Computed values

AgAlSe2 in Amm2
functional: MACE-MPA-0 (machine-learned potential)
V/N: 25 Å^3/atom
experimental value: AgAlSe2 (I-42d): volume 23.83 Å³/atom (diffraction)

hexagonal ScI3 in P63/m, initialized in the P63 phase
functional: r²SCAN+D3(BJ)
V/N: 42 Å^3/atom

trigonal RuCu3Al6 in P3m1
functional: LAK
remark: doubtful: the cell isn't fully relaxed
V/N: 15 Å^3/atom

orthorhombic Cd2HgSSe2 in Cmc21
functional: HSE06
V/N: 28 Å^3/atom

orthorhombic UBC in Cmcm, (001) in-plane biaxial strain of +1.6%
functional: PET-OMat-S (machine-learned potential)
V/N: 12 Å^3/atom

tetragonal BaPdSiGe2 in I4mm
functional: r²SCAN
V/N: 21 Å^3/atom

orthorhombic Ca2SnSe4 in Cmmm
functional: r²SCAN
V/N: 29 Å^3/atom

Pt2SnGeSe2 in P21, -3% biaxial strain in the (001) plane
functional: MACE-MPA-0 (machine-learned potential)
V/N: 19 Å^3/atom

trigonal TiN2O6F2 in P-3m1
functional: HSE06+D3
V/N: 11 Å^3/atom

fcc Pt
functional: r²SCAN
V/N: 15 Å^3/atom
experimental value: volume 15.08 Å³/atom (diffraction)

Cd2LaNi in Cmcm
functional: r²SCAN
V/N: 22 Å^3/atom

rhombohedral Sc3Co4Zn in R-3m
functional: r²SCAN
V/N: 14 Å^3/atom